trigonal Co-Pd compound Co₅Pd in P3̄m1 by PBEsol+DMFT → calculated bandgap energy 0.0 eV
tetragonal KCl₂F in P4/mmm by DFT (PBEsol) → effective mass of electrons 0.50 m_e
IrAsO4 in I41md by MACE-MPA-0 (machine-learned potential) → volume 11 Å³ per atom
monoclinic BaSi₄O₉ in C2, lattice parameters set to PbSi₄O₉ values by r2SCAN meta-GGA → lowest zone-center optical phonon frequency (negative if imaginary) 34.73 cm^-1, mean high-frequency relative permittivity 2.952, n_∞ (orientational average) 1.718
Na2HgF5 in P4/mmm by PET-MAD-S 1.6 (machine-learned potential) → lowest zone-center optical phonon frequency (negative if imaginary) -135.8 cm^-1
magnesium metagermanate ilmenite by rigid-ion Morse (force field) (remark: without LO-TO splitting) → top zone-centre optical mode 864 cm^-1; vs experiment: highest zone-centre phonon = 722 cm⁻¹ (powder, Raman and infrared spectroscopy)
trigonal Ag₂HfCl₆ (silver hafnium chloride) in P3̄1m by r2SCAN+rVV10 → heat of formation -1.5 eV per atom
monoclinic YScGe₂O₇ in C2 by mBEEF (remark: doubtful: it includes the strain energy of another functional's geometry) → heat of formation -2.9 eV per atom
Mg4ScAg3 in Im-3m by DFT (PBEsol) (remark: doubtful: the cell and its end members may not have kept one structure) → ΔH_mix relative to MgSc (Pm3̄m) and MgAg (Pm3̄m) 116.9 meV/atom
orthorhombic ScInZr₂B₄ (scandium indium zirconium boride) in Cmmm by HSE06 hybrid DFT → volume 15 Å³ per atom
tetragonal Al₃PAs₂ in I4̄m2 by PET-MAD-S 1.6 (machine-learned potential) → elastic stiffness constant C44 55.10 GPa, ν (Hill average) 0.252, Vickers hardness (empirical model) 6.377 GPa, v_L (polycrystal) 6.231 km/s, shear sound speed (polycrystalline) 3.590 km/s, Θ_D (elastic) 422.9 K
Cu4Ni in C2/m by r2SCAN meta-GGA → volume 11 Å³ per atom
SrPdIn in C2/m by HSE06 hybrid DFT → volume 26 Å³ per atom
cubic Co-Ni-Mn compound Co₃NiMn₄ in Im3̄m by HSE06 hybrid DFT → net spin moment 2.5 μB per atom
cubic Cd-Rh-Ni-Hg compound CdRhNiHg in F4̄3m by r2SCAN meta-GGA → N(E) within ~0.2 eV of E_F 0.297 states/eV per atom, Fermi-surface average of v_F 6.096 10⁵ m/s
hexagonal Ta₂P₃ (tantalum phosphide) in P6̄m2 by MACE-MPA-0 (machine-learned potential) → Hill-averaged shear modulus G_H 68.57 GPa, Hill-averaged Young's modulus 177.3 GPa, elastic stiffness constant C11 201.5 GPa, elastic stiffness constant C12 77.71 GPa, elastic stiffness constant C13 106.9 GPa, elastic stiffness constant C33 363.5 GPa
RbGaAsH in P3m1, on the lattice of RbAlAsH by GW (G0W0 from HSE06) → calculated minimum vertical band gap 2.212 eV
tetragonal LaScCuSi₂ (lanthanum scandium copper silicide) in I4̄m2 by HSE06 hybrid DFT (remark: doubtful: it includes the strain energy of another functional's geometry) → heat of formation -0.7 eV per atom
hexagonal Zr₃AgAl₃Si₂ (zirconium silver aluminum silicide) in P6̄2m by optB86b-vdW → volume 17 Å³ per atom
rhombohedral strontium carbonate in R3m, -1.5% uniaxial strain parallel to [0001] by DFT (PBEsol) (remark: without LO-TO splitting) → top zone-centre optical mode 1428 cm^-1; vs experiment: unstrained SrCO3 (Pnma): highest zone-centre phonon = 1546 cm⁻¹ (298 K, Raman spectroscopy)
cinnabar-type mercury(II) selenide in P3₂21, +1.5% isotropic strain within the (112̄0) plane by DD-r2SCANH → calculated bandgap energy 1.7 eV; vs experiment: unstrained HgSe (F-43m): band gap = 0.0 eV (zero-gap material)
BaLa2Fe in R3m by BEEF-vdW → N(E) within ~0.2 eV of E_F 1.061 states/eV per atom, Fermi-surface average of v_F 2.177 10⁵ m/s
monoclinic Ge₄Sn in C2/m by PET-OMAD-S (machine-learned potential) → volume 25 Å³ per atom
tetragonal HfZr₂GeO₈ in I4̄2m by DFT (PBEsol) → mean high-frequency relative permittivity 5.147, n_∞ (orientational average) 2.269, linear birefringence (e-ray index minus o-ray index) -0.098